Computed values

Calculations on rhombohedral NbNaO$_{3}$ (space group R3c) with DFT-PBEsol yield an average volume per atom of 11.9 Å³/atom. As measured, it has a volume of 11.93 Å³/atom (84 K, diffraction).